With rVV10, we obtain for Na(Mo) in molybdenite (MoS₂) (P6₃/mmc) (1 out of 18) (remark: doubtful: the moment doesn't fit the electron count, so bands are partly filled on this k-mesh) a theoretical largest energy gap near the Fermi level of 0.278 eV and a theoretical energy gap between occupied and unoccupied states of 0.000 eV.
With HSE06, we obtain for InGaAl3N5 (Imm2) a theoretical largest energy gap near the Fermi level of 3.246 eV and a theoretical energy gap between occupied and unoccupied states of 3.246 eV.
With PBE0, we obtain for Ba₃In₂O₆ (I4/mmm) a theoretical largest energy gap near the Fermi level of 2.853 eV and a theoretical energy gap between occupied and unoccupied states of 2.853 eV. In experiments on it, the band gap is 2.8 eV (tetragonal, powder).
With HSEsol, we obtain for S substituting for Te (site 2 of 3) in Mo4Se5Te3 (Pm) (1 in 6) a theoretical largest energy gap near the Fermi level of 1.192 eV and a theoretical energy gap between occupied and unoccupied states of 1.192 eV.
Calculations on SrAg₂Te₂ (I4/mmm) with optB88-vdW yield a theoretical largest energy gap near the Fermi level of 0.611 eV and a theoretical energy gap between occupied and unoccupied states of 0.611 eV.
Calculations on Sr(Ba) (10-fold site) in Ba₂CdS₃ (Pnma) (1 out of 16) with LDA yield a theoretical largest energy gap near the Fermi level of 1.976 eV and a theoretical energy gap between occupied and unoccupied states of 1.976 eV.
With HSE06, we obtain for RbBe₂F₅ (C2) a theoretical largest energy gap near the Fermi level of 9.307 eV and a theoretical energy gap between occupied and unoccupied states of 9.307 eV.
Calculations on Sr₂CN₂ClBr (Cm) with r²SCAN+D3(BJ) yield a theoretical largest energy gap near the Fermi level of 4.665 eV and a theoretical energy gap between occupied and unoccupied states of 4.665 eV.
Calculations on UPbO₄ (Pbcm) with PBEsol0 yield a theoretical largest energy gap near the Fermi level of 3.907 eV and a theoretical energy gap between occupied and unoccupied states of 3.907 eV.
Calculations on Li₄NbFe₃O₁₂ (P2) with HISS (remark: not the ground state) yield a theoretical largest energy gap near the Fermi level of 1.416 eV, a theoretical energy gap between occupied and unoccupied states of 1.416 eV and a maximum atom-resolved spin moment of 2.886 μB.
Calculations on 2H-GaP with HSE06 yield a theoretical largest energy gap near the Fermi level of 2.142 eV and a theoretical energy gap between occupied and unoccupied states of 2.142 eV. Measurements on GaP (P63mc) find a band gap of 2.19 eV (nanostructure, film, 10 K, photoluminescence excitation).
Calculations on Si(P) in KPO₂H₂ (C2/c) (1 out of 4) with HISS yield a theoretical largest energy gap near the Fermi level of 5.481 eV, a theoretical energy gap between occupied and unoccupied states of 1.873 eV, a total magnetization of the cell of 1 μB and a maximum atom-resolved spin moment of 0.207 μB.
With PBEsol, we obtain for P(O) (5-fold site) in Mg₆ZrO₈ (Fm-3m) (1 out of 32) a theoretical largest energy gap near the Fermi level of 2.105 eV and a theoretical energy gap between occupied and unoccupied states of 0.520 eV.
With HSE06, we obtain for In(Ge) (site 8 of 9) in ordered Ge₀.₅₆₂₅Si₀.₄₃₇₅ (Cm) (1 out of 18) a theoretical largest energy gap near the Fermi level of 0.729 eV and a theoretical energy gap between occupied and unoccupied states of 0.000 eV.
Calculations on Sc substituting for Nb in rhombohedral KNbO3 (R3m) (1 in 7) with PBEsol yield a theoretical largest energy gap near the Fermi level of 1.982 eV and a theoretical energy gap between occupied and unoccupied states of 0.000 eV.
With GW (G0W0 from r²SCAN), we obtain for YRhH₆ (R-3m) a theoretical largest energy gap near the Fermi level of 2.568 eV and a theoretical energy gap between occupied and unoccupied states of 2.568 eV.